DFT results

compound, space group, case, method, volume [Å³ per atom], expt.
Rh2IrV, P4/mmm, -, PET-OMAD-S (machine-learned potential), 13.4, -
PdCs2Te2, Immm, -, PBEsol, 37.1, -
PdRaBaO3, C2/c, -, HISS, 17.9, -
Y2CN2O2, P63/mmc, +0.75% uniaxial strain along [0001], PET-OMat-S (machine-learned potential), 14.2, -
TiSi3C4, Pmm2, +1% equibiaxial strain in (001), MS1, 11.2, -
TiHf4S6Se4, P3m1, "ε_[1-100] = +1%, uniaxial", r²SCAN+D3(BJ), 23.0, -
PbTiO3, R3c, -, PBEsol, 12.3, "PbTiO3 (P4mm): volume 12.68 Å³/atom (298 K, diffraction)"
Zn2CdS3, Cc, P = 8 GPa, PBEsol, 19.1, -
MoNb5, Cmmm, -, r2SCAN, 17.6, -
Zn4LaBa, P6/mmm, -, SG4, 24.4, -
CdYSi, P-62m, -, r2SCAN, 21.5, -
GaKSe2, I4/mcm, -, HISS, 26.3, -
CsHBrI, Pm, -, PET-MAD-S 1.6 (machine-learned potential), 42.9, -
Zn4CoMn, P4/mmm, "ε_[100] = -1%, uniaxial", PET-OMat-S (machine-learned potential), 13.4, -
Pd2ScYMg, I-4m2, -, SevenNet-0 (machine-learned potential), 21.5, -
LiRhTe2, P-3m1, -, PBEsol, 20.7, -
Pb3Ge5, Amm2, +2.25% equibiaxial strain in (010), HSEsol+SOC, 29.3, -
GaZn2Ti3, Cmmm, -, HSE06, 15.4, -
ZnLiKO2, P3m1, -, r2SCAN, 12.6, -
MoHf2Sb, P4/mmm, -, r2SCAN, 19.8, -
IrRhAl2, Fm-3m, -, HSE06, 13.2, -
Zn2K2PAs, P-6m2, -, PET-OMat-S (machine-learned potential), 26.2, -
Al2GaInN4, C2/m, P = 7.5 GPa, AM05, 9.4, -
AlGa2Sc2N5, R3m, -, PET-OMat-S (machine-learned potential), 12.7, -